Simulation summary

formula & symmetry & system & theory & remark & result & lab value \\
\hline
HfZr2Ni3Al3 & Amm2 & +4.5% biaxial strain in the (001) plane & GGA-PBEsol & - & electronic density of states near the Fermi level (within about 0.2 eV) 0.579 states/eV per atom & - \\
LiBiGe2O6 & P4/mmm & at 6 GPa & GGA-PBE & without LO-TO splitting & highest Γ-point phonon frequency 872 cm^-1 & - \\
WNbS3Te & P3m1, #156 & +1.5% equibiaxial strain in (0001) & r²SCAN+rVV10 & - & electronic density of states near the Fermi level (within about 0.2 eV) 0.853 states/eV per atom & - \\
Sc2Se2Te & - & ultrathin sheet & GGA-PBEsol & doubtful & ionisation energy 5.38 eV & - \\
MgSrSe2 & R-3m, #166 & - & PET-MAD-S 1.6 (machine-learned potential) & - & wavenumber of the lowest-lying optical phonon at the Brillouin zone centre (negative if imaginary) 119.1 cm^-1 & - \\
rock-salt ScN & Fm-3m & +2.4% biaxial strain in the (001) plane & GGA-PBE & - & mass density 4.132 g cm⁻³; mean distance to the closest neighbouring atom 2.226 Å; minimum first-shell coordination distance d_min of Sc 2.226 Å; maximum distance from Sc to its first-shell neighbors 2.307 Å; (001) out-of-plane strain -1.208 % & unstrained ScN (cubic, Fm-3m): density = 4.21 g/cm³ (theoretical density) \\
KFeF3 & I4/mcm & - & GGA-PBEsol & - & average volume per atom 13.6 A^3/atom & KFeF3 (Pm-3m): volume = 13.98 Å³/atom (diffraction) \\
BaCrS2 & P4/nmm & - & GGA-PBEsol & - & total magnetic moment per atom 0.99 Bohr magnetons per atom & - \\
AlAgS2 & P3m1, #156 & under uniaxial strain of +2% in the [1-100] direction, other dimensions fixed & PBE0@PBE & - & theoretical energy gap 3.57 eV & unstrained AlAgS2 (chalcopyrite, I-42d): band gap = 3.13 eV \\
ordered Sn0.25Si0.75C & P3m1, #156 & -3% equibiaxial strain in (0001) & GGA-PBEsol & - & length of lattice vector a 3.099 Å; c-axis length 10.63 Å; mass density 4.713 g cm⁻³; mean distance to the closest neighbouring atom 1.893 Å; minimum first-shell coordination distance d_min of Si 1.839 Å; maximum distance from Si to its first-shell neighbors 1.898 Å & - \\
ordered In0.6Ga0.4As & I-4m2, #119 & -1.5% equibiaxial strain in (100) & GFN1-xTB (tight binding) & - & E_strain 3.129 meV/atom; ⟨σ_∥⟩ (tension positive) -1.292 GPa & - \\
CaHfMoO6 & F-43m & - & GGA-PBE & - & mass density 5.441 g cm⁻³; mean distance to the closest neighbouring atom 2.029 Å; length of lattice vector a 7.943 Å; mean bond length between the Ca site and its 12 nearest neighbours 2.809 Å & - \\
FeCo & C2/m, #12 & - & PET-OMat-S (machine-learned potential) & - & formation energy -0.02 eV per atom & - \\
GaInAsSb & P3m1, #156 & -3.6% equibiaxial strain in (0001) & MACE-MPA-0 (machine-learned potential) & - & average volume per atom 28.7 A^3/atom & - \\
Te4Se5 & P1, #1 & ordered P1 structure with 44% unlike-atom pairs & GGA-PBE & doubtful: it includes the strain energy of another functional's geometry & ΔE relative to the P1 ordered structure (89% unlike pairs) 23.07 meV/atom & - \\
SnSi2Ge3 & Imm2, #44 & -3% uniaxial strain parallel to [010] & DFT-LDA & without LO-TO splitting & highest Γ-point phonon frequency 416 cm^-1 & - \\